At the PET-OMat-S (machine-learned potential) level, monoclinic Ga$_4$NP$_2$As (No. 8) shows a volume per atom of 18.9 Å³/atom. According to MACE-MPA-0 (machine-learned potential), hexagonal BaGe$_2$ (No. 191) has a volume per atom of 29.5 Å³/atom. Experiment gives BaGe2 (I41/amd) a volume of 27.93 Å³/atom (diffraction). According to BEEF-vdW, tetragonal Ag$_4$Ga$_3$ (No. 107) has a volume per atom of 18.7 Å³/atom. At the PET-MAD-S 1.6 (machine-learned potential) level, rhombohedral ordered Sn$_{0.4}$Ge$_{0.6}$Se (No. 166) shows a volume per atom of 24.4 Å³/atom. According to PET-OMat-S (machine-learned potential), orthorhombic Sr$_2$Cr$_3$O$_3$S$_2$ (No. 55) has a volume per atom of 16.3 Å³/atom. At the rev-vdW-DF2 level, orthorhombic C$_6$H$_3$I$_3$ (No. 19) shows a volume per atom of 18.8 Å³/atom. In the lab, it shows a volume of 18.62 Å³/atom (161 K, diffraction). At the DFT (LDA) level, cubic MnSi (No. 221) shows a volume per atom of 10.4 Å³/atom. As measured, MnSi (P213) has a volume of 11.84 Å³/atom (diffraction). At the SevenNet-0 (machine-learned potential) level, hexagonal W$_4$AuGeC$_2$ (No. 187) shows a volume per atom of 13.4 Å³/atom. At the PET-OMAD-S+D3(BJ) (machine-learned potential) level, orthorhombic VNO$_2$F$_6$ (No. 65) (at 1 GPa) shows a volume per atom of 12.0 Å³/atom. At the SCAN+rVV10 level, orthorhombic PbSi$_3$ (No. 59) shows a volume per atom of 23.8 Å³/atom. According to DFT (PBEsol), monoclinic NbWCN (No. 6) (-1.5% biaxial strain in the (001) plane) has a volume per atom of 12.4 Å³/atom. According to DFT (PBEsol), monoclinic RbAg$_2$AuS$_2$ (No. 12) (C2/m order with 67% unlike pairs) has a volume per atom of 27.4 Å³/atom.